According to DFT (PBE), a neutral V_Ti center (site 1 of 2) in Ti₂SiGe [Pmmm] (biaxially strained by -1.2% in the (100) plane (ordered-cell indices), supercell of 32 atoms) has a DOS near E_F (about ±0.4 eV) of 0.689 states/eV per atom.
At the PBE0@PBE level, the (110) facet of cubic cesium hexafluoroaluminate (t_film = 9.8 Å) shows a calculated minimum direct band gap of 7.589 eV.
At the r2SCAN+rVV10 level, a C_N center in GaAlNAs [P3m1] (25% C doping) (remark: doubtful) shows a DOS near E_F (about ±0.4 eV) of 0.124 states/eV per atom.
At the SevenNet-0+D3(BJ) (machine-learned potential) level, a sheet of bismuthinite (Bi2S3) [Pnma] (2 layers) shows a cleavage energy of 0.71 J m⁻².
According to DFT (PBEsol), ScInGa₂O₆ [R3] has a mean atomic volume of 10.9 Å³/atom.
According to DFT (PBE), M-type lutetium tantalate [C2/c] has a shortest interatomic distance of 1.880 Å.
According to DFT (PBE), a Te_P center in In₂PAs [P2₁3] (12.5% Te doping) has a unit cell dimension a of 7.489 Å, an average nearest-neighbor distance at the 4-coordinate dopant site of 2.970 Å and an atomic volume change ΔΩ/Ω_0 of 2.862 %.
When MgZn3O4 (alloy, P63mc) is measured, the band gap is 3.83 eV (film, optical absorption). At the DFT (PBE) level, the (010) facet of MgZn₃O₄ [Amm2] (t_film = 11.9 Å) (remark: doubtful: the gap is so narrow that the bands may be crossed or inverted) shows a calculated E_g of 0.09 eV.
According to revTPSS, a Hg_B center in GaB₂Al₃N₆ [P31m] (16.7% Hg doping) (remark: doubtful: the moment doesn't fit the electron count, so bands are partly filled on this k-mesh) has a net μ_spin per cell of 0.852 μ_B and a max. atomic spin moment m_s of 0.124 μ_B.
At the DFT (PBE) level, BaSrZrTiO₆ [Pmm2] shows a mean nearest-neighbour (NN) distance of strontium for a coordination number of 12 of 2.910 Å.
According to PBE+D3(BJ), a two-dimensional crystal of 2H-niobium disulfide [P6₃/mmc] (1L) has a WF of 6.07 eV.
Experimentally, the (110) surface of GaSb (F-43m) has an ionisation energy of 4.91 eV ((110) face). At the DFT (PBE) level, the (110) facet of gallium antimonide-I (t_film = 6.6 Å) shows an ionization potential (IP) of 4.59 eV.
Experiment gives HfO2 (phase not stated) an electron affinity of 2.5 eV. At the DFT (PBEsol) level, the (100) surface of HfO2 [P42/nmc] (8.9 Å film) shows an electron affinity χ of 1.84 eV.
According to DFT (PBEsol), the (110) facet of RuCoAl₂ [P4/mmm] (t_film = 8.2 Å) has a surface energy per unit area of 2.49 J m⁻².
At the DFT (PBEsol) level, a neutral La vacancy (5-fold site) in La5Sb3 [P63/mcm] (32-atom cell) shows an average nearest-neighbor outward relaxation at the defect site of 0.103 Å and a largest displacement magnitude among host-lattice atoms of 0.151 Å.
At the r2SCAN+D3(BJ)-ATM level, the (100) facet of La₃Sc [Imm2] (t_film = 7.2 Å) (remark: doubtful: it includes the strain energy of another functional's geometry) shows a surface energy per unit area of 0.93 J m⁻².
In experiments on SnSb2Te4 (R-3m), a = 4.31, c = 41.7 Å (hR7, electron diffraction) and the density is 6.493 g/cm³ (trigonal, calculated from lattice parameters). At the rev-vdW-DF2 level, SnSb₂Te₄ [R3̄m] shows a unit cell dimension a of 4.370 Å, a unit cell dimension c of 41.44 Å, a ρ_calc of 6.343 g/cm^3, an average nearest-neighbour interatomic distance of 3.084 Å and an average layer-to-layer distance of 13.81 Å.
At the SCC-DFTB (tight binding) level, the (111) facet of silver [Fm3̄m] (t_film = 21.1 Å) shows a DOS near E_F (about ±0.2 eV) of 0.334 states/eV per atom.
At the r2SCAN+SOC level, a neutral Cᵢ center in rock-salt hafnium nitride [Fm3̄m] (32-atom host supercell) shows a DOS near E_F (about ±0.4 eV) of 0.260 states/eV per atom.
In experiments on undoped GeO2 (rutile, P42/mnm), the band gap is 4.6 eV (single crystal, spectroscopic ellipsometry). According to HSEsol, P substituting for O in rutile GeO2 [P42/mnm] (1 in 16) (remark: doubtful: the step to a band edge, which was taken from another method's bands, may not hold here) has a calculated width of the largest electronic gap close to E_F of 0.901 eV and a calculated occupied-unoccupied gap of 0.901 eV.
According to DFT (PBE), the (111) surface of La3Ga [Pm-3m] (8.6 Å film) has an average nearest-neighbour interatomic distance of 3.306 Å, a geometric slab thickness excluding atomic radii of 5.722 Å and a shortest interatomic distance of 3.289 Å.
According to DFT (PBE), SnPb₃TeSe₃ [Cm] has a unit cell dimension a of 9.020 Å, a b-axis length of 8.907 Å and a unit cell dimension c of 6.269 Å.
According to DFT (PBEsol), a film with its surfaces parallel to the (110) planes of NiZn (thickness ≈ 8 Å) has a WF of 4.63 eV.
At the PBE+D3(BJ) level, a neutral Se_W center (next to 6 Se) in W₂SSe₃ [P3m1] (24-atom host supercell) shows a calculated width of the largest electronic gap close to E_F of 0.284 eV and a calculated occupied-unoccupied gap of 0.000 eV.
According to DFT-LDA, a two-dimensional crystal of Ti₂N₂ClBr [Pmm2] (1L) has a calculated minimum direct band gap of 0.497 eV.
As measured, TiO2 (phase not stated) has an electron affinity of 3.9 eV. At the DFT (PBE) level, the (100) facet of bronze-phase titanium dioxide (t_film = 11.8 Å) shows an electron affinity χ of 4.69 eV.
According to PBEsol+D3(BJ), the (110) facet of chalcopyrite copper indium diselenide [I4̄2d] (t_film = 8.2 Å) (remark: doubtful: it includes the strain energy of another functional's geometry) has a surface energy per unit area of 0.68 J m⁻².
At the DFT (PBEsol) level, the (010) facet of CsGaSe₃ [P2₁/c] (t_film = 12.8 Å) shows an ionization potential (IP) of 4.34 eV.
According to DFT (PBE), WTiSi₂ [P6̄m2] has a unit cell dimension a of 2.962 Å and a unit cell dimension c of 7.890 Å.
At the DFT (PBEsol) level, a Pb_Cu center in InCu₃O₂ [R3̄m] (16.7% Pb doping) (remark: doubtful) shows a DOS near E_F (about ±0.4 eV) of 0.222 states/eV per atom.
At the HSE06+D3(BJ) level, a Ca_K center (11-fold site) in potassium arsenide [P6₃/mmc] (5.56% Ca doping) shows a calculated width of the largest electronic gap close to E_F of 0.333 eV, a net μ_spin per cell of 1 μ_B and a max. atomic spin moment m_s of 0.007 μ_B.
According to PBE+D3(BJ), a two-dimensional crystal of W₂Se₃Te [Pmc2₁] (1L) has a cleavage energy of 0.59 J m⁻².